Simulation summary

Compound  Space group  System  Method  Remark  Result  expt.
CoZr3Ni2Si3  P3m1  -  LDA  -  density of electronic states g(E) within roughly 0.2 eV on either side of the Fermi level 0.563 states/eV per atom  -
RhCuAl4  I422  +2% uniaxial strain along [001]  PBEsol  doubtful  strain energy per atom 3.156 meV/atom  -
Cu8O3S  P-42m  [110] axis strained uniaxially by +2%  PBE  -  hole eff. mass (directional harmonic avg.) 0.338 m₀  -
Y3AlN4  Cm  -  r2SCAN  doubtful  hole eff. mass (directional harmonic avg.) 1.216 m₀  -
InAlO3  R3c  -  GW (G0W0@PBE)  -  theoretical smallest direct gap 4.105 eV  -
CrVO3  R3c  -  HSEsol  -  highest spin moment of any atom 2.394 μB  -
rhombohedral Sb  R-3m  -1% biaxial strain in the (0001) plane  PBEsol  -  lattice parameter a 4.284 Å; c 11.17 Å; mass per unit volume 6.834 g cm⁻³; ⟨d_NN⟩ 2.920 Å; d_min(Sb–first shell) 2.920 Å; longest Sb–X distance (X = first-shell neighbor) 3.291 Å  unstrained Sb (rhombohedral, R-3m): a = 4.307, c = 11.273 Å (hexagonal axes); unstrained Sb (α, R-3m): density = 6684 kg/m³ (293 K)
Pt5InSi  P4/mmm  -  PBE  -  density of electronic states g(E) within roughly 0.2 eV on either side of the Fermi level 0.439 states/eV per atom  -
GeBi3InTe7  P3m1  at 3 GPa  r²SCAN+rVV10  doubtful: the gap is so narrow that the bands may be crossed or inverted  theoretical E_g 0.10 eV  -
NiSi  Pmmn  -1.2% biaxial strain in the (100) plane  PET-MAD-S 1.6 (machine-learned potential)  -  V/N 11.3 Å³ per atom  unstrained NiSi (Pnma): volume = 12.10 Å³/atom (diffraction)
AlBC  P-6m2  -  PBEsol  -  enthalpy of formation 0.18 eV/atom  -
Sn4S5Se3  Cm  -3% biaxial strain in the (001) plane  LDA  -  theoretical E_g 0.23 eV  unstrained SnS1.25Se0.75 (alloy, P-3m1): optical gap = 1.71 eV (300 K, piezoreflectance)
WMoS4  R3m  -  PBE+D3(BJ)  -  hole eff. mass (directional harmonic avg.) 0.657 m₀  -
rock-salt VC  -  -  PBE  without LO-TO splitting  highest phonon wavenumber at q = 0 (without LO–TO splitting) 541 cm^-1  -
Hf3ZrO8  P-4m2  +2.4% biaxial strain parallel to (001), zero out-of-plane strain  LDA  doubtful  hole eff. mass (directional harmonic avg.) 1.481 m₀  -
BaMgPt6O8  Pm-3  -  MACE-MPA-0 (machine-learned potential)  without LO-TO splitting  highest phonon wavenumber at q = 0 (without LO–TO splitting) 508 cm^-1  -